Computed values

We ran r²SCAN+D3(BJ) on Mg substituting for Cu in orthorhombic CuGeO3 in Pmma (12.5% Mg) (remark: not the ground state) and found that its total magnetic moment per cell is 7 μB and its largest single-site spin moment (m_max) is 0.716 μB.
We ran HSE06 on the (010) surface of BeCd2SeTe2 in Imm2 (4.3 Å film) and found that its calculated band gap Eg is 2.43 eV.
When Zr2TaNb2Fe in C2/m is calculated with r2SCAN, the average distance from Nb to its 12 nearest neighbors is 2.939 Å and the average distance from Ta to its 12 nearest neighbors is 2.939 Å.
We ran HSE06 on a (110)-oriented surface of Cs2AgRhF6 in No. 225 (thickness t = 12.4 Å) and found that its electron affinity is 3.36 eV.
When N substituting for C (next to 6 Ta) in Ta4VC5 in I4/mmm (1 in 25) is calculated with HSE06 (remark: doubtful: the cells may differ in a second way, such as a distortion that only some of them made, so their differences needn't come from the stated change), the average DOS within approximately ±0.4 eV of the Fermi level is 0.316 states/eV per atom.
When the (11-20) surface of CuInSn in R-3m (4.5 Å film) is calculated with r2SCAN, the E_surf is 0.65 J m-2.
We ran HSE06 on a (010)-oriented surface of Ba5Ca in No. 38 (thickness t = 4.3 Å) (remark: doubtful: it includes the strain energy of another functional's geometry) and found that its E_surf is 0.34 J m-2.
We ran vdW-DF2 on Ba(Ca) in CaLaPd5P2 in No. 123 (1 out of 4) (remark: doubtful: it includes the strain energy of another functional's geometry) and found that its substitution energy E_sub is 1.23 eV.
When Se(Sn)^× (site 1 of 3) in Sn5TeSe5 in No. 2 (33-atom simulation cell, with respect to the elemental phases) is calculated with r²SCAN+SOC (remark: doubtful: it includes the strain energy of another functional's geometry), the defect formation enthalpy ΔHf is 1.05 eV.
When Mn2Fe3Al3 in No. 71 is calculated with PBEsol+DMFT, the largest paramagnetic-state d-shell local moment at long times is 0.619 μB, the largest instantaneous d-electron local moment is 2.119 μB and the quasiparticle mass enhancement is 1.586.
We ran r²SCAN+rVV10 on the (110) surface of ScHfCoZn in P4mm (9.0 Å film) and found that its magnetic moment per atom is 0.02 μB per atom.
When a (100)-oriented surface of La2Pd4P3 in No. 119 (thickness t = 6.2 Å) is calculated with r²SCAN+SOC (remark: doubtful: it includes the strain energy of another functional's geometry), the E_surf is 1.40 J m-2.
When V(Se)^× (site 7 of 7) in Pb7Bi4Se13 in No. 2 (48-atom simulation cell, with respect to the elemental phases) is calculated with r2SCAN, the defect formation enthalpy ΔHf is 1.91 eV.
We ran vdW-DF-cx on a (110)-oriented surface of Sc4AsSe4 in No. 87 (thickness t = 12.0 Å) and found that its E_surf is 1.12 J m-2.
We ran SCAN+rVV10 on TiPt5P in No. 123 and found that its average DOS within approximately ±0.4 eV of the Fermi level is 0.556 states/eV per atom.
We ran r2SCAN on a neutral Ge vacancy in ZnGeN2 in R3m (28-atom cell) (remark: doubtful) and found that its total magnetic moment per cell is 1.985 μB and its largest single-site spin moment (m_max) is 0.830 μB.
When Ru substituting for Fe in V2MoFe in Fm-3m (1 in 8) is calculated with SevenNet-0 (machine-learned potential), the substitution energy E_sub is -0.60 eV.
When Al(Hf)^× (site 2 of 5) in MgHf12Al3 in No. 123 (32-atom simulation cell, with respect to the elemental phases) is calculated with PBEsol, the defect formation enthalpy ΔHf is -0.29 eV.
When W(Sn) in cubic SnO2 in No. 205 (1 out of 8) is calculated with optB88-vdW (remark: doubtful: the moment doesn't fit the electron count, so bands are partly filled on this k-mesh), the total magnetic moment per cell is 0.938 μB and the largest single-site spin moment (m_max) is 0.562 μB.
When V(N)^× (site 2 of 3) in ZrNb2N3 in No. 187 (48-atom simulation cell, with respect to the elemental phases) is calculated with r2SCAN, the defect formation enthalpy ΔHf is 3.22 eV.
We ran HSE12 on a (11-20)-oriented surface of Be6NiZn in No. 166 (thickness t = 5.5 Å) and found that its average DOS within approximately ±0.2 eV of the Fermi level is 0.259 states/eV per atom.
We ran r2SCAN on a (100)-oriented surface of Na3CoO2 in No. 136 (thickness t = 9.3 Å) and found that its ionization potential (IP) is 2.47 eV.
When Pb(Al) in Ru2CoCu4Al in No. 160 (1 out of 4) is calculated with PET-OMat-S (machine-learned potential), the substitution energy E_sub is 2.46 eV.
When CdZn2Te3 in No. 44 is calculated with HISS, the calculated band gap Eg is 2.21 eV.
When a (110)-oriented surface of AgIn5 in No. 123 (thickness t = 4.6 Å) is calculated with LDA (remark: doubtful: it includes the strain energy of another functional's geometry), the E_surf is 0.72 J m-2.
We ran PET-OMat-S+D3(BJ) (machine-learned potential) on ramsdellite TiO2 in No. 62 and found that its volume per atom is 11.2 Å³ per atom. In the lab, it shows a volume of 11.43 Å³/atom (diffraction).
When a neutral Ag vacancy in Pd2AgCu5 in I4/mmm (32-atom cell, from the pure elements) is calculated with PET-MAD-S 1.6 (machine-learned potential), the defect formation enthalpy ΔHf is 0.97 eV.
When a (100)-oriented surface of Ti2PdSi2 in No. 127 (thickness t = 9.3 Å) is calculated with PBEsol, the workfunction is 3.83 eV.
When a (100)-oriented surface of Cd3Hg2SeTe4 in No. 44 (thickness t = 9.1 Å) is calculated with HSE06, the E_surf is 0.18 J m-2.
When the (10-10) surface of wurtzite CdTe in P63mc (4.0 Å film) is calculated with PET-OMat-S (machine-learned potential), the E_surf is 0.16 J m-2.
When Ti(Sc) in YSc2InN in No. 10 (1 out of 12) is calculated with optB88-vdW, the average DOS within approximately ±0.4 eV of the Fermi level is 0.536 states/eV per atom.
We ran PBEsol+DMFT on Ti substituting for Mo in Ta4Mo2RuCo in R-3m (1 in 8) and found that its largest paramagnetic-state d-shell local moment at long times is 0.790 μB and its largest instantaneous d-electron local moment is 1.664 μB.